DFT results

Calculations on InGa2Al2As5 (I-4m2) (+3% uniaxial strain along [110], other dimensions held) with DFT (PBEsol) yield an energy relative to the unstrained cell of 6.633 meV/atom and a uniaxial stress, positive in tension of 2.947 GPa.
Calculations on FInSe (C2/m, no. 12) with SG4 yield an electron effective mass of 0.23 m_e.
With DFT (PBEsol), we obtain for ordered Zn0.25Cd0.75Te (Pmm2, no. 25) an electron effective mass of 0.06 m_e.
With HSE06 hybrid DFT, we obtain for Y4SbS3 (Cmmm) a density of states within about 0.2 eV of the Fermi level of 0.331 states/eV per atom, a shear modulus (Hill average) of 52.14 GPa, a Young's modulus (Hill average) of 130.5 GPa, a Poisson's ratio (Hill average) of 0.251, a longitudinal speed of sound in a polycrystal of 5.510 km/s and a transverse speed of sound in a polycrystal of 3.176 km/s.
Calculations on ordered Sc0.5In0.5N (R-3m, no. 166) with DFT (PBEsol) yield a bulk modulus of 196 GPa.
Calculations on MgCd3O4 (P-43m) (+0.75% uniaxial strain along [110]) with HSE06 hybrid DFT yield a lowest optical phonon at the zone centre (negative if imaginary) of 86.12 cm⁻¹.
When ZnSe (F-43m) is measured, the formation enthalpy is -38 kcal/mol (298 K). Calculations on zinc selenide (Fm-3m, no. 225) with RPA@r2SCAN yield a formation energy of -0.59 eV/atom.
Calculations on Rh3Cu (P4/mmm) with r2SCAN meta-GGA yield a bulk modulus of 240 GPa.
With HSE06 hybrid DFT, we obtain for C3HfNbTa (Imm2, no. 44) (under uniaxial strain of -1% in the [100] direction) a calculated band gap of 0.00 eV.
With MACE-MPA-0+D3(BJ) (machine-learned potential), we obtain for Be2Se3Te2Zn3 (R3m, no. 160) a formation energy of -0.51 eV/atom.
With HLE16, we obtain for AlH5Rb2 (P4/mmm, no. 123) a hole mass (harmonic mean over directions) of 1.509 m_e.
Calculations on Sr2CuAuO4 (P4/mmm) with r2SCAN meta-GGA yield a calculated band gap of 0.00 eV.
Calculations on K2LaYO4 (P2/m) with HSE06 hybrid DFT yield a calculated band gap of 5.08 eV.
With AM05, we obtain for MgGeS2 (R-3m) (remark: without LO-TO splitting) a highest zone-center phonon of 271 cm-1.
With DFT (PBEsol), we obtain for Ba2La4O7S (R3m, no. 160) (under biaxial strain of +4.5% in the (0001) plane) an energy relative to the unstrained cell of 37.16 meV/atom and a mean in-plane stress, positive in tension of 5.996 GPa.
With HSE06 hybrid DFT, we obtain for Ag3BiInSn (R3, no. 146) (remark: doubtful) a density of states within about 0.2 eV of the Fermi level of 0.300 states/eV per atom.
With r2SCAN+D3(BJ)-ATM, we obtain for Sr4PBiO (I4mm) a formation energy of -1.78 eV/atom.
Calculations on TiRuRhSn (F-43m) with r2SCAN meta-GGA yield a density of states within about 0.2 eV of the Fermi level of 1.126 states/eV per atom, a mean Fermi velocity of 1.935 10⁵ m/s, a Drude plasma energy (mean over directions) of 2.969 eV and a resistivity times mean free path, ρλ (mean over directions) of 11.72 10⁻¹⁶ Ω m².
With rev-vdW-DF2, we obtain for Sr2In (I4/mmm) a lowest optical phonon at the zone centre (negative if imaginary) of 80.39 cm⁻¹.
Calculations on GaH5Sr (P21, no. 4) with r2SCAN meta-GGA yield a formation energy of -0.31 eV/atom.
With HSE06 hybrid DFT, we obtain for ordered CdS0.2Te0.8 (Imm2, no. 44) (remark: doubtful: it includes the strain energy of another functional's geometry) a formation energy of -0.62 eV/atom.
With DFT (PBEsol), we obtain for cubic spinel cadmium indate a lowest optical phonon at the zone centre (negative if imaginary) of 82.32 cm⁻¹, a mean lattice thermal conductivity at 300 K of 15.21 W/(m K) and a mean lattice thermal conductivity at 300 K with a single isotope of each element of 15.33 W/(m K).
Experiment gives RhY (Pm-3m) a volume of 19.77 Å³/atom (diffraction). Calculations on RhY (P63/mmc, no. 194) with DFT (PBEsol) yield a volume of 21.5 Å³/atom.
With HSE06 hybrid DFT, we obtain for CdMoN2 (P63mc, no. 186) a calculated band gap of 0.00 eV.
Calculations on CuIn2PSe2 (I-4m2, no. 119) with r2SCAN meta-GGA yield a lowest optical phonon at the zone centre (negative if imaginary) of 51.09 cm⁻¹.
With HSE12s, we obtain for CuIn2Pd (Fm-3m, no. 225) a calculated band gap of 0.00 eV.
Calculations on O8PSr3V (R3m, no. 160) with PBE0 yield a volume of 13.5 Å³/atom.
With HSE06 hybrid DFT, we obtain for AgCaCuIn (F-43m, no. 216) a volume of 20.6 Å³/atom.
Calculations on CsTe4TlY2 (P-6m2, no. 187) with B3PW91 yield a calculated band gap of 2.19 eV.
With r2SCAN meta-GGA, we obtain for RhCu4 (I4/m) a lattice constant a of 5.706 Å, a lattice constant c of 3.687 Å, a density of 9.879 g/cm³, a mean distance to the nearest neighbour of 2.520 Å and a mean distance from Cu to its 12 nearest neighbours of 2.569 Å.
With r2SCAN+rVV10, we obtain for In2P4SnZn (I-42m, no. 121) an electron effective mass of 0.09 m_e.
Measurements on YSi2 (P6/mmm) find a volume of 17.71 Å³/atom (diffraction). Calculations on ThSi2-type yttrium disilicide with optB88-vdW yield a volume of 19.4 Å³/atom.